First-principles data

r2SCAN+rVV10 run on In5SnSb3Te in C2221, (131) surface finished: surface energy = 0.61 J/m2
r2SCAN+rVV10 run on MgGa3As3Te in R3m finished: energy of formation = -0.46 eV/atom
RPBE run on monoclinic bismuth sesquioxide, (010)-oriented surface (remark: relaxed again to a b axis 8% longer than its try's) finished: adsorption energy of OH by RPBE = 1.66 eV
HSE06 run on Ca2LaAgF8 in I4/mmm finished: computed least direct gap = 5.68 eV
HSE06 run on Mg6SiO8 in Fm-3m finished: net moment = 0.00 μB/atom
r²SCAN run on S phase (MgCuAl2) finished: volume = 16.2 Å³/atom; vs experiment: volume 16.55 Å³/atom (diffraction)
HSE06 run on AgHg2BS4 in Pmn2_1 finished: energy of the cheapest swap of two unlike atoms = 0.26 eV
r2SCAN+U+rVV10 run on CaNiSi2O6 clinopyroxene finished: largest atomic moment = 1.73 μB, magnetisation = 0.00 T, lead of parallel spins over the best other order = -2 meV per magnetic atom